Relaxed structures from a DFT study of InGaZnO4 (R3m) with Ce on 6.25% of the Ga sites (7.7×10²⁰ cm⁻³); crystal with Ga and Zn in separate layers, periodic array of neutral dopants, at the undoped r2SCAN lattice

They can include metastable forms, forms that only their symmetry keeps from distorting, and reference structures, such as a clean host or a free molecule. Many lattices were held, and may come from another functional.

A doped cell (1 Ce, 15 Ga, 16 In, 64 O and 16 Zn atoms, net moment 0.7 μB), relaxed in r2SCAN on the undoped crystal's lattice:
112
Lattice="-6.6213 3.8228 8.5883 6.6213 3.8228 8.5883 0 7.6456 -8.5883" pbc="T T T"
O 0.236 7.782 -6.097
O 0.009 3.835 -4.095
O 1.65 6.676 -4.095
O -3.296 9.559 -4.095
O -0.015 9.559 -4.095
O 3.313 9.558 -4.115
O -1.655 6.69 -3.923
In 0.022 7.659 -2.947
O 1.68 8.616 -1.979
O 0.025 5.72 -1.943
O -1.655 8.63 -1.943
Zn -3.315 5.732 0.016
Zn 0.004 5.732 0.016
Zn -1.655 8.607 0.016
Zn 1.651 8.599 -0.014
O 4.966 10.513 0.229
O 0.002 1.937 0.539
O 3.289 7.631 0.539
O -4.943 10.502 0.539
O 1.632 10.502 0.539
O -1.655 4.777 0.553
O 1.659 4.777 0.554
O -3.312 7.646 0.553
O 0.001 7.646 0.553
O -1.655 10.517 0.554
Ce 4.966 10.513 2.448
Ga 0.04 1.989 2.53
O -1.655 2.875 2.506
O 1.682 2.897 2.52
Ga -1.655 4.786 2.526
Ga 1.645 4.784 2.523
O -3.306 5.737 2.492
O -0.005 5.737 2.492
O 3.298 5.696 2.52
Ga -3.304 7.642 2.526
Ga -0.006 7.642 2.526
Ga 3.263 7.572 2.53
O 4.966 8.329 2.492
O -4.959 8.597 2.506
O -1.655 8.596 2.492
O 1.648 8.597 2.506
Ga -4.878 10.509 2.53
Ga -1.655 10.501 2.523
Ga 1.568 10.509 2.53
O -3.271 11.477 2.52
O -0.04 11.477 2.52
O 3.075 11.604 2.492
O -4.942 4.792 4.471
O -1.655 4.785 4.475
O 1.631 4.792 4.471
O 4.966 4.776 4.473
O -3.305 7.642 4.475
O -0.006 7.642 4.475
O 3.301 7.657 4.493
O -1.655 10.485 4.471
O 1.661 10.499 4.493
O -0.002 13.381 4.473
In 1.647 2.873 5.523
In 3.302 5.739 5.523
In -3.31 11.458 5.523
In -0.001 11.458 5.523
In -1.655 2.876 5.559
In -3.305 5.738 5.554
In -0.006 5.738 5.554
In -4.959 8.597 5.559
In -1.655 8.595 5.554
In 1.648 8.597 5.559
In 4.966 8.575 5.641
In 3.288 11.481 5.641
O -3.312 3.83 6.606
O 0.001 3.83 6.606
O 3.284 3.838 6.562
O -4.96 6.685 6.606
O -1.655 6.69 6.619
O 1.65 6.685 6.606
O 4.966 6.661 6.609
O 3.286 9.543 6.645
O -3.304 9.554 6.606
O -0.007 9.554 6.606
O -1.655 12.393 6.562
O 1.63 12.439 6.609
Zn -6.534 3.873 8.503
Zn 3.224 3.873 8.503
Zn -1.655 12.324 8.503
Zn -3.296 3.828 8.564
Zn -0.015 3.828 8.564
Zn -4.954 6.7 8.564
Zn -1.655 6.69 8.585
Zn 1.643 6.7 8.564
Zn 4.966 6.695 8.575
Zn -3.314 9.541 8.564
Zn 0.003 9.541 8.564
Zn 1.659 12.422 8.575
O -3.314 5.732 9.147
O 0.003 5.732 9.147
O 3.309 5.76 9.128
O -1.655 8.605 9.147
O 1.652 8.599 9.142
O 0.021 11.454 9.128
Ga -3.302 5.739 11.114
Ga -0.008 5.739 11.114
Ga 3.27 5.812 11.118
O -1.655 6.69 11.087
O 1.628 6.72 11.108
Ga -1.655 8.592 11.114
Ga 1.665 8.607 11.111
O 0.013 9.519 11.108
Ga 0.047 11.395 11.118
In 1.664 6.695 14.111
In 0.009 9.562 14.111
In -1.655 6.69 14.157
O 0.027 7.661 15.15
